Q: What does r²SCAN give for NaMgAs (space group P4/nmm, tetragonal)?
A: The volume is 22.9 Å^3/atom.
Experimentally, it has a volume of 23.26 Å³/atom (diffraction).

Task: estimate the HSE result for Li6MgO4 (space group P42/nmc, tetragonal).
Answer: calculated min. direct gap 6.32 eV

Task: estimate the r²SCAN result for Zr5Si3S (space group P63/mcm, hexagonal).
Answer: net spin moment 0.00 μB per atom

Task: estimate the PBEsol, at 300 K with vibrations result for CuGaGe2P4 (space group I-4, tetragonal).
Answer: atomic volume at 300 K with phonon contributions (PBEsol) 19.36 Å^3/atom

Q: What does r2SCAN+rVV10 give for NaBe4P3 (space group Amm2, orthorhombic)?
A: The volume is 14.9 Å^3/atom.

Q: What does r²SCAN give for LiAlO2 (space group Fmm2, orthorhombic)?
A: The high-frequency relative permittivity is 2.35, the frequency of the softest optical mode at the Brillouin-zone center is 238 cm⁻¹ and the ω_max(Γ) with LO–TO splitting is 1004 cm⁻¹.

Q: What does a learned potential, Reuss's bound at 300 K, on a structure that the potential relaxed and DFT didn't give for LiSc2In (space group Fm-3m, cubic)?
A: The MLFF Reuss bound on the bulk modulus at T = 300 K is 58.6 GPa.

Q: What does GGA-PBEsol give for Ni2VS4 (space group I-42m, tetragonal)?
A: The volume is 19.2 Å^3/atom.

Task: estimate the r²SCAN result for NbOI2 (space group C2, monoclinic).
Answer: net spin moment 0.00 μB per atom

Task: estimate the r2SCAN+rVV10 result for ZrTaO3(BO3) (space group R3, rhombohedral).
Answer: formation energy -3.10 eV atom⁻¹

Task: estimate the HSE result for antifluorite Rb2Se (space group Fm-3m, cubic).
Answer: calculated min. direct gap 3.06 eV

Q: What does r2SCAN+rVV10 give for NaLiGa2Te4 (space group I-4, tetragonal)?
A: The calculated density is 4.45 g/cm³, the energy relative to the most stable decomposition products is 31 meV/atom and the cohesive energy (E_coh) is 3.04 eV atom⁻¹.

Q: What does Boltzmann equation in PET-MAD, on a structure that the potential relaxed and DFT didn't give for InSbO3 (space group Pnma) (temperature: 300)?
A: The average lattice thermal conductivity at 300 K from the Boltzmann transport equation with a machine-learned potential is 6.56 W/(m K), the largest principal value of the lattice thermal conductivity tensor at 300 K (machine learning interatomic potential, phonon BTE) is 8.63 W/(m K), the MLIP-BTE phonon thermal conductivity at 300 K, minimised over all directions is 5.43 W/(m K), the highest-to-lowest directional ratio of lattice thermal conductivity κl at 300 K obtained by solving the BTE with a machine learning potential (MLP) is 1.59, the direction-averaged LTC in the isotopically pure limit at 300 K (MLP-based phonon BTE) is 6.58 W/(m K) and the MLIP-predicted mean relative line width of the phonon modes at 300 K from the Peierls-Boltzmann equation is 2.0 %.

Task: estimate the r²SCAN result for LuH (space group P-3m1, trigonal).
Answer: net spin moment 0.00 μB per atom

Task: estimate the r²SCAN result for LaAuOTe (space group P4/nmm).
Answer: calculated Kane parameter Ep for the transition across the lowest direct bandgap 2.32 eV and calculated absorption onset relative to the band gap 0.14 eV

Q: What does r²SCAN give for KZnP (space group P63/mmc, hexagonal)?
A: The volume is 24.2 Å^3/atom.
In the lab, it shows a volume of 24.48 Å³/atom (diffraction).

Q: What does TASK give for Na2O2 (space group Immm, orthorhombic)?
A: The calculated min. direct gap minus Eg (TASK mGGA) is 0.24 eV.

Q: What does GGA-PBEsol give for CaLaN2H (space group P63mc, hexagonal)?
A: The calculated band-gap energy is 1.51 eV.

Q: What does vdW-DF-cx give for Pb2Ta3S6 (space group R3m, rhombohedral)?
A: The net spin moment is 0.00 μB per atom.

Q: What does r²SCAN give for famatinite Cu3SbS4?
A: The calculated band-gap energy is 0.00 eV.
In the lab, Cu3SbS4 (I-42m) shows a band gap of 0.74 eV (famatinite, 298 K).

Q: What does r2SCAN with independent particles and HSE06's gap give for TiMoB2O8 (space group I-4m2, tetragonal) (gap: HSE06, wavelength: 589, thickness: 500)?
A: The spread in the absorption edge across light polarizations is 0.08 eV, the linear absorption coefficient at a wavelength of 589 nm is 0.00 per μm, the maximum theoretical power conversion efficiency (PCE) of a solar absorber layer 500 nm thick is 4.3 %, the ion-clamped dielectric constant within the independent-particle approximation (IPA) is 6.20 and the Abbe number (νd) is 11.5.

Q: What does HSE give for LiBeBN2 (space group Cm)?
A: The calculated min. direct gap is 4.30 eV.

Q: What does r²SCAN give for Li7Ge2VO10 (space group Cm, monoclinic)?
A: The net spin moment is 0.00 μB per atom.

Task: estimate the r²SCAN result for DyReN2 (space group C2/m, monoclinic).
Answer: calculated density 13.35 g/cm³, energy relative to the most stable decomposition products 62 meV/atom and electronic DOS g(EF) 0.15 per eV per atom